DFT results

## alpha-manganous sulfide [Fm-3m, No. 225]
PBEsol+DMFT results
largest lasting moment of a d shell in the paramagnet: 4.540 μB
largest instantaneous moment of a d shell: 4.580 μB

## shcherbinaite (divanadium pentoxide)
r2SCAN+D3(BJ) results
calculated widest gap near the Fermi level: 2.111 eV
calculated gap between filled and empty levels: 2.111 eV
measured: band gap = 2.34 eV

## monoclinic Mo₂Nb₂S₇Se [Pm, No. 6]
LDA results
density of states within about 0.4 eV of the Fermi level: 0.540 states/eV per atom

## Co5Pt3Ni6 [P3m1], Cu substituting for Ni (site 6 of 6), 16.7% Cu
PBEsol+DMFT results
largest lasting moment of a d shell in the paramagnet: 1.315 μB
largest instantaneous moment of a d shell: 1.800 μB

## tetragonal Al₄PAs₂Sb [I-42m, No. 121], (100) surface plane, film thickness 11.5 Å
HSE06 results
surface energy: 1.15 J/m²

## cubic TlHgKTe [F-43m, No. 216]
PBEsol results
lowest optical phonon at the zone centre (negative if imaginary): 38.60 cm⁻¹
birefringence (extraordinary less ordinary index): 0.000

## monoclinic BiAcK₂Se₄ [P2/m, No. 10], neutral native selenium interstitial, cell size N_atoms = 32
PBEsol results
calculated widest gap near the Fermi level: 1.665 eV
calculated gap between filled and empty levels: 1.665 eV

## rhombohedral Bi₂S₂Te [R-3m, No. 166], nanosheet, 3-layer
PBEsol+D3(BJ) results
electron affinity: 4.90 eV

## cubic Ir₇Y₄Ge₆ [Im-3m, No. 229], neutral vacancy on the germanium sublattice, cell size N_atoms = 34
HISS results
density of states within about 0.4 eV of the Fermi level: 0.353 states/eV per atom

## monoclinic Tl₃Fr₂I₅ [C2/m, No. 12]
HLE16 results
remark: doubtful
mean electron effective mass: 1.31 electron masses

## monoclinic Al₂Au₈Mg [C2/m, No. 12]
SCAN+rVV10 results
remark: doubtful: it includes the strain energy of another functional's geometry
formation energy: -0.44 eV per atom

## rhombohedral Zn₂Cd₂KAs₃ [R-3m, No. 166], (11-20) surface plane, film thickness 8.4 Å
HSE06 results
ionization potential: 4.40 eV

## tetragonal MoZr₂Ge₂ [P4/mbm, No. 127], (100) surface plane, film thickness 6.8 Å
vdW-DF3-opt2 results
density of states within about 0.2 eV of the Fermi level: 1.044 states/eV per atom

## trigonal Al₆OsReU₄ [P-3m1, No. 164]
SevenNet-0 (machine-learned potential) results
formation energy: -0.28 eV per atom

## monoclinic InAl₂GaCo₃ [C2/m, No. 12]
SevenNet-l3i5 (machine-learned potential) results
volume: 14.2 Å³ per atom

## monoclinic Ga₄Co₂Zr₃ [C2/m, No. 12], (010) surface plane, film thickness 8.1 Å
BEEF-vdW results
work function: 4.34 eV

## tetragonal Pd₅Ti₃ [P4/mmm, No. 123], substitutional hafnium on the palladium site (next to 9 Pd and 5 Ti), site fraction 1/20
r2SCAN results
lattice constant a: 3.277 Å
lattice constant c: 11.63 Å
mean distance from the doped site to its 14 nearest neighbours: 2.976 Å
change in volume per atom: 1.674 %

## NbCr [Pm-3m]
r2SCAN+rVV10 results
volume: 14.6 Å³ per atom

## monoclinic Ru₂Ag₃LiO₆ [C2/m, No. 12], (010) surface plane, film thickness 8.9 Å
HSE06 results
calculated band gap: 0.00 eV
measured: bulk Ru2Ag3LiO6 (C2/m): band gap = 0.1 eV (powder, optical conductivity)

## tetragonal Ni₂Pt₄CoFe [I4/mmm, No. 139], (100) surface plane, film thickness 9.5 Å
r2SCAN results
work function: 5.12 eV

## Sc2Ir3Ga [P-3m1], (10-10) surface, 11.5 Å film
r2SCAN results
density of states within about 0.2 eV of the Fermi level: 0.463 states/eV per atom

## monoclinic Al₃In₂N₅ [C2, No. 5], (100) surface plane, film thickness 10.9 Å
r2SCAN results
surface energy: 2.81 J/m²

## Mn3Co [P4/mmm], Ni substituting for Co, 1 in 8
PBEsol results
remark: doubtful
density of states within about 0.4 eV of the Fermi level: 1.081 states/eV per atom
spin polarisation near the Fermi level: 46.26 %
net spin moment of the cell: 46.29 μB
largest spin moment on one atom: 2.473 μB

## tetragonal Al₈Ga₄PtPdLa₂ [I4/mmm, No. 139]
r2SCAN results
remark: doubtful: the k-mesh, or the interpolation on it, may be too coarse
lattice constant a: 6.066 Å
lattice constant c: 16.42 Å